Mg4RuRhIrAu (P2/m, no. 10) by PET-OMAD-S (machine-learned potential) => bulk modulus B_0 125 GPa
Ga2Al2Te5Se (P1, no. 1) by DFT-HSE06 => calculated bandgap 1.5 eV
high-pressure clinoenstatite (MgSiO3) (C2/c), C substituting for O (4-fold site), 8.33% C by DFT-PBEsol (remark: doubtful) => calculated maximum bandgap in the neighbourhood of the Fermi energy 1.787 eV [measured: undoped MgSiO3 (enstatite, Pbca): band gap 8.8 eV (300 K, normal-incidence specular reflectance)]
Sc5As4Se (Immm, no. 71) by DFT-r2SCAN => density of states N(E) averaged over approximately E_F ± 0.2 eV 0.206 states/eV per atom
In4Se3S, neutral Se vacancy (site 3 of 6) in a sheet, 32-atom cell by DFT-PBEsol (remark: doubtful) => valence band maximum below the vacuum level 5.6 eV
LaCoBC (P4/nmm, no. 129) by DFT-PBEsol => lowest optical phonon frequency at Γ (imaginary shown as negative) 98.63 cm-1
Ti3TaIn2 intermetallic (P-3m1, no. 164) by MACE-MPA-0 (machine-learned potential) (remark: without LO-TO splitting) => ω_max(Γ) 213 cm-1
In2Al2P3As (P3m1, no. 156) by DD-r2SCANH => calculated maximum bandgap in the neighbourhood of the Fermi energy 2.357 eV, calculated highest occupied to lowest unoccupied eigenvalue gap 2.357 eV
NbGe2 (P6422), Ti substituting for Nb, 1 in 9 by AM05 => density of states N(E) averaged over approximately E_F ± 0.4 eV 0.350 states/eV per atom
barium lanthanum tin oxide Ba4LaSn3O12 (Im-3m, no. 229), neutral argon interstitial (Ar_i), 40-atom cell, μ_i = μ_i(pure element) by DFT-HSE06 (remark: doubtful: it includes the strain energy of another functional's geometry) => formation energy E_f 5.0 eV
RaB2SnO6 (R-3, no. 148) by DFT-HSE06 => length of lattice vector a 5.068 angstrom, unit-cell edge length c 18.04 angstrom
Ag5F4Br (I4/m), (100) surface, 3.9 Å film by WC => surface energy σ 0.5 J/m^2
germanium dioxide (Pna21, no. 33), (100) slab, 5.2 Å thick film by DFT-HSE06 => calculated bandgap 5.5 eV [measured: bulk GeO2 (rutile, P42/mnm): band gap 4.68 eV (10 K, optical absorption)]
scandium silver telluride ScAgTe2 (P-3m1, no. 164) by DFT-PBEsol => G_Hill 23.04 GPa, E_Hill 61.57 GPa, elastic constant C11 90.55 GPa, elastic constant C12 45.12 GPa, elastic constant C13 49.51 GPa, elastic constant C33 96.31 GPa
Sb6S2Se4Te3 (P1, no. 1), neutral vacant selenium site (Va_Se) (site 1 of 4), 30-atom cell, μ_i = μ_i(pure element) by HSE06+D3(BJ) (remark: doubtful: it includes the strain energy of another functional's geometry) => formation energy E_f 1.5 eV
ScZn3InO6 (R3m), neutral Zn vacancy (site 3 of 3), 33-atom cell, from the pure elements by DFT-r2SCAN (remark: doubtful: the cell, or its vacuum, may be too small for this result) => formation energy E_f 5.5 eV
Cd6SSe4Te (C2, no. 5) by PET-MAD-S 1.6 (machine-learned potential) => bulk modulus B_0 47 GPa
yttrium gold telluride Y5AuTe4 (I4/m, no. 87), (001) slab, 6.1 Å thick film by r2SCAN+SOC => work function Φ 3.3 eV
Pb2HgO2Cl2 (C2/m, no. 12) by MACE-MPA-0 (machine-learned potential) => bulk modulus B_0 34 GPa
Sc6TeO12 (R-3, no. 148), (10-11) slab, 11.8 Å thick film by N12-SX => calculated smallest direct gap 4.823 eV
strontium silver copper antimonide SrAgCu2Sb2 (P-3m1, no. 164), (10-10) slab, 15.2 Å thick film by HISS => calculated bandgap 0.0 eV
TaNbRu5Co intermetallic (P4/mmm, no. 123), cobalt-site iron (Fe_Co), on 1 of 4 sublattice sites by DFT-PBEsol => density of states N(E) averaged over approximately E_F ± 0.4 eV 1.108 states/eV per atom, electron spin polarization in an energy window around E_F -0.96 %, maximum atom-resolved spin moment 1.796 μB
ScAl3N4 (P3m1) by DFT-HSE06 => calculated maximum bandgap in the neighbourhood of the Fermi energy 4.055 eV, calculated highest occupied to lowest unoccupied eigenvalue gap 4.055 eV
Zr3Ti2TaN6 (C2/m), (010) surface, 9.4 Å film by DFT-PBEsol => work function Φ 2.9 eV
Pd2Cd5In intermetallic (P3m1, no. 156) by DFT-r2SCAN => V/N 20 Å^3/atom
YAuCuIn intermetallic (F-43m, no. 216), (110) slab, 9.5 Å thick film by PET-MAD-S 1.6 (machine-learned potential) => surface energy σ 1.1 J/m^2
Ga3Al5As3Sb5 (Cm, no. 8), arsenic-site germanium (Ge_As) (site 1 of 3), on 1 of 9 sublattice sites by DFT-r2SCAN => length of lattice vector a 7.300 angstrom, unit cell dimension b 4.217 angstrom, unit-cell edge length c 27.92 angstrom, average distance from the impurity site to the 4 nearest atoms 2.472 angstrom, per-atom volume change ΔV/V_0 -0.059 %
Si4CGe3 (P-4m2, no. 115), neutral vacant carbon site (Va_C), supercell of 64 atoms by optPBE-vdW => density of states N(E) averaged over approximately E_F ± 0.4 eV 0.146 states/eV per atom
barium metaniobate (Pbam, no. 55), (100) slab, 9.1 Å thick film by DFT-HSE06 => mean nearest-neighbour (NN) spacing 1.967 angstrom, separation of the film's two opposite outermost atomic planes 8.297 angstrom, minimum nearest-neighbour distance 1.787 angstrom
Ba2Ag2CoO2Se2 (I4/mmm, no. 139), (100) slab, 4.0 Å thick film by DFT (LDA) => work function Φ 2.7 eV
In3AlP3Sb (Pm), neutral Al-on-Sb antisite, 32-atom cell, from the pure elements by DFT-PBEsol => formation energy E_f 1.5 eV
barium thorium copper sulfide Ba2ThCu2S5 (C2/m, no. 12), neutral vacant sulfur site (Va_S) (site 3 of 3), 30-atom cell, μ_i = μ_i(pure element) by DFT-r2SCAN => formation energy E_f 4.5 eV